First-principles data

CPH6F, freestanding sheet by HSE06@PBE => calculated smallest direct gap 5.878 eV
PtSSe, freestanding sheet by WC => calculated smallest direct gap 1.628 eV
rock-salt CsCl [Fm-3m] by GW (G0W0 from PBE) => calculated smallest direct gap 7.584 eV; vs expt.: CsCl (Pm-3m): band gap 8.0 eV
ZrHf3O8 [Cmmm], +5.4% shear strain between [001] and [100] by DFT (PBE) => calculated smallest direct gap 3.656 eV
SnSi2O6 [C222] by r2SCAN meta-GGA => calculated smallest direct gap 4.003 eV
tetragonal perovskite BaTiO3, under biaxial strain of +1.5% in the (001) plane by GLLB-SC => calculated smallest direct gap 3.924 eV; vs expt.: unstrained BaTiO3 (tetragonal, P4mm): smallest direct gap 3.13 eV (single crystal, 298 K, from k^2 extrapolation, optical absorption edge)
InTe, sheet, -1% biaxial strain in its plane by GLLB-SC => calculated smallest direct gap 2.619 eV
GeSi3 [P3m1], ε_[0001] = +0.8%, uniaxial by GFN1-xTB (tight binding) => calculated smallest direct gap 0.739 eV
LiH2N [P-421m] by SCAN => calculated smallest direct gap 4.448 eV
WMoSe4 [P-6m2], under biaxial strain of -1.2% in the (0001) plane by PBE0@PBE => calculated smallest direct gap 2.793 eV; vs expt.: unstrained WMoSe4 (alloy, P63/mmc): smallest direct gap 1.6 eV (80 K, reflectance)
LaSi2TaO8 [I-4m2] by HSE06@PBE => calculated smallest direct gap 5.123 eV
Cu4ICl3 [P-43m], under biaxial strain of -3% in the (111) plane by PBE0 (remark: doubtful: the pseudopotential, basis or grid may have caused an error) => calculated smallest direct gap 2.362 eV
Ti2GeO6 [C222], ε_[100] = +2.4%, uniaxial by HSEsol => calculated smallest direct gap 5.386 eV
PbAl2HfO6 [P4/mmm], at a pressure of 4 GPa by HSE06@PBE => calculated smallest direct gap 4.139 eV
CuF2 [Pbca] by HSEsol => calculated smallest direct gap 4.822 eV, largest spin moment on one atom 0.806 μB; vs expt.: CuF2 (monoclinic distorted rutile, P21/c): ordered moment 0.75 μB (for Cu, neutron powder diffraction)
zinc-blende MgO, at the lattice parameters of ZnO by r2SCAN meta-GGA => calculated smallest direct gap 4.338 eV; vs expt.: unstrained MgO (Fm-3m): band gap 8.0 eV (probably optical gap)